Computed values

trigonal In$_2$Ga$_6$Se$_5$S$_3$ [No. 156], under an applied pressure of 0.5 GPa; HSE06@PBE; calculated energy gap 1.47 eV
cubic ZnO [No. 216]; SCAN; calculated energy gap 1.06 eV; vs experiment: band gap 3.27 eV (zinc blende)
CrOBr, sheet; HSEsol (remark: doubtful: the step to a band edge, which was taken from another method's bands, may not hold here); calculated energy gap 2.78 eV
rhombohedral Sc$_6$GaN$_7$ [No. 166], in the Sc$_6$InN$_7$ lattice; r2SCAN meta-GGA; calculated energy gap 0.67 eV
KLaZr2O6 [Pmm2]; r2SCAN meta-GGA; calculated energy gap 3.77 eV
tetragonal Li$_2$BaTa$_2$O$_7$ [No. 139], uniaxial [110] strain of +1.5%; DFT (PBEsol); calculated energy gap 2.13 eV
tetragonal HgAl$_2$Te$_4$ [No. 82], in the HgGa$_2$Te$_4$ lattice; HSE06@PBE; calculated energy gap 1.75 eV
CuGaO2 [R3m], +2.25% uniaxial strain along [11-20], other dimensions held; DFT (PBEsol); calculated energy gap 0.00 eV; vs experiment: unstrained CuGaO2 (delafossite): optical gap 3.6 eV (direct absorption edge)
BaPbSr2Hf4O12 [I4/mmm], +0.5% biaxial strain in the (001) plane; DFT (PBEsol); calculated energy gap 3.60 eV
rhombohedral TaAsCl [No. 160], strained +3.6% in shear between [1-100] and [0001]; r2SCAN meta-GGA; calculated energy gap 0.00 eV
GeSi5N8 [Pm], +1.5% biaxial strain in the (001) plane; DFT-LDA; calculated energy gap 3.67 eV
cubic HfO$_2$ [No. 225]; GW (G₀W₀@PBEsol); calculated energy gap 5.36 eV; vs experiment: HfO2 (phase not stated): band gap 5.78 eV
V$_2$CO$_2$, two-dimensional (2D) nanosheet; BLYP; calculated energy gap 0.00 eV
orthorhombic Cd$_2$Zn$_2$Se$_3$Te [No. 25], strained +3.6% in shear between [001] and [010]; GLLB-SC; calculated energy gap 0.97 eV
trigonal SnSi$_5$C$_4$Ge$_2$ [No. 156], -1.5% equibiaxial strain in (10-10); DFT (PBE); calculated energy gap 0.00 eV
rhombohedral Al$_2$InGaO$_6$ [No. 146]; DFT (PBE); calculated energy gap 2.83 eV
rhombohedral BaAl$_2$SnO$_6$ [No. 155], under an applied pressure of 1.5 GPa; HSE06@PBE; calculated energy gap 1.66 eV
orthorhombic Pt$_3$Rh [No. 65]; DFT (PBEsol); calculated energy gap 0.00 eV
RuNiGe2 [P21], +3% biaxial strain in the (010) plane; AM05; calculated energy gap 0.00 eV
tetragonal Cu$_2$ZnGeTe$_4$ [No. 121], +1% equibiaxial strain in (001); r2SCAN meta-GGA; calculated energy gap 0.00 eV
trigonal Si$_6$GeC$_5$ [No. 157]; PBE0@PBE; calculated energy gap 2.93 eV
tetragonal YSc$_2$InN$_4$ [No. 119], (001) biaxial strain, ε$_∥$ = +1.5%, ε$_⊥$ = 0; DFT (PBEsol); calculated energy gap 0.71 eV
rhombohedral CdZn$_4$SSe$_4$ [No. 160], uniaxial strain ∥ [0001]: +1.5%, transverse dimensions constant; DFT (PBE); calculated energy gap 0.65 eV
rock-salt ScS, (111) biaxial strain, ε$_∥$ = +4.5%, ε$_⊥$ = 0; DFT (PBE); calculated energy gap 0.00 eV; vs experiment: unstrained ScS (Fm-3m): band gap 0 eV (a metal, no gap)
monoclinic SnGeSb$_2$Te$_5$ [No. 8], uniaxial strain ∥ [001]: +2%, transverse dimensions constant; DFT (PBEsol); calculated energy gap 0.00 eV
cubic AlB$_3$N$_4$ [No. 215]; GW (G₀W₀@PBEsol); calculated energy gap 5.12 eV
WC-type VN; PW91; calculated energy gap 0.00 eV; vs experiment: VN (NaCl type, Fm-3m): band gap 0 eV (a metal, no gap)
orthorhombic MnSe [No. 36]; DFT (PBEsol); calculated energy gap 1.32 eV; vs experiment: MnSe (NaCl type, Fm-3m): band gap 2.5 eV
hexagonal PbBi$_5$ [No. 189], under an applied pressure of 6 GPa; PBE+D3; calculated energy gap 0.00 eV
orthorhombic Sn$_2$GeSiO$_8$ [No. 35], +1% equibiaxial strain in (001); DFT (PBE); calculated energy gap 1.08 eV
tetragonal InNbO$_4$ [No. 115]; DFT (PBE); calculated energy gap 2.05 eV
full-Heusler MnPd$_2$Ge, +1.5% equibiaxial strain in (001); DFT (PBEsol); calculated energy gap 0.00 eV